DFT (r2SCAN) run on Ca2TiSiO6 (space group Fm-3m) finished: Tr(ε∞)/3 = 4.61
r2SCAN+rVV10 and r2SCAN run on Sn2GeF8 (space group C2/m) finished: Tr(ε∞)/3 = 2.74
DFT (r2SCAN) run on Sr₂AgCuS₂F₂ (space group P-4m2, tetragonal) finished: Tr(ε∞)/3 = 4.75
DFT (r2SCAN) run on BaNdZn3GaO7 (space group P63mc) finished: Tr(ε∞)/3 = 3.81
r2SCAN+rVV10 and r2SCAN run on CaAl2Si2-type BaMg₂As₂ finished: Tr(ε∞)/3 = 7.84
DFT (r2SCAN) run on Sr₄V₂O₉ (space group P-3c1, trigonal) finished: Tr(ε∞)/3 = 4.28
DFT (r2SCAN) run on BiCuOSe (space group P4/nmm) finished: Tr(ε∞)/3 = 12.93
DFT (r2SCAN) run on SeO₂ (space group P4₁2₁2, tetragonal) finished: Tr(ε∞)/3 = 4.57
r2SCAN+rVV10 and r2SCAN run on Ag2HgSiTeSe3 (space group Cm) finished: Tr(ε∞)/3 = 9.49
DFT (r2SCAN) run on Te-I finished: Tr(ε∞)/3 = 32.80, average static dielectric constant = 43.3, mean polar optical phonon energy = 13 meV, average phonon energy ⟨ħω⟩ = 11 meV; vs experiment: electronic permittivity 23 (in the basal plane), static permittivity 39.5 (trigonal)
DFT (r2SCAN) run on Ba₄SnF₁₀ (space group I4/m, tetragonal) finished: Tr(ε∞)/3 = 2.50
DFT (r2SCAN) run on Mg₂Si₂As₃P (space group C2, monoclinic) finished: Tr(ε∞)/3 = 8.50, average static dielectric constant = 10.7, mean polar optical phonon energy = 47 meV, average phonon energy ⟨ħω⟩ = 30 meV
r2SCAN+rVV10 and r2SCAN run on Bi₂Te₃ (space group Fmm2, orthorhombic) finished: Tr(ε∞)/3 = 18.07; vs experiment: Bi2Te3 (phase not stated): electronic permittivity 85 (in the basal plane, 15 K, infrared reflectance)
DFT (r2SCAN) run on ordered Hf₀.₂₅Ti₀.₇₅O₂ (space group P-1, triclinic) finished: Tr(ε∞)/3 = 6.20, average static dielectric constant = 27.6, mean polar optical phonon energy = 85 meV, average phonon energy ⟨ħω⟩ = 50 meV
DFT (r2SCAN) run on CaTi2O5 (space group C2) finished: Tr(ε∞)/3 = 4.88
DFT (r2SCAN) run on Cu₂InGaSe₄ (space group I-4, tetragonal) finished: Tr(ε∞)/3 = 10.59
DFT (r2SCAN) run on Ba₄ZrTi₃O₁₂ (space group R-3m, rhombohedral) finished: Tr(ε∞)/3 = 4.75
r2SCAN+rVV10 and r2SCAN run on Ba₅CrN₅ (space group C2/m, monoclinic) finished: Tr(ε∞)/3 = 11.27
DFT (r2SCAN) run on ordered W₀.₇₅Mo₀.₂₅S₂ (space group P-6m2, hexagonal) finished: Tr(ε∞)/3 = 10.90, average static dielectric constant = 11.0, mean polar optical phonon energy = 47 meV, average phonon energy ⟨ħω⟩ = 36 meV
DFT (r2SCAN) run on BaZr(PO₄)₂ (space group P-3m1, trigonal) finished: Tr(ε∞)/3 = 2.92
r2SCAN+rVV10 and r2SCAN run on TiS₃ (space group Cmcm, orthorhombic) finished: Tr(ε∞)/3 = 9.56
r2SCAN+rVV10 and r2SCAN run on Ag₂MgSnSe₄ (space group I-42m, tetragonal) finished: Tr(ε∞)/3 = 7.60
DFT (r2SCAN) run on ε-InSe (space group P-6m2) finished: Tr(ε∞)/3 = 7.20, average static dielectric constant = 9.7, mean polar optical phonon energy = 25 meV, average phonon energy ⟨ħω⟩ = 16 meV; vs experiment: InSe (layered, R3m): electronic permittivity 7 (along c, reflectivity); InSe (phase not stated): static permittivity 10.6
DFT (r2SCAN) run on Ti3Sn2O10 (space group Cmm2) finished: Tr(ε∞)/3 = 5.60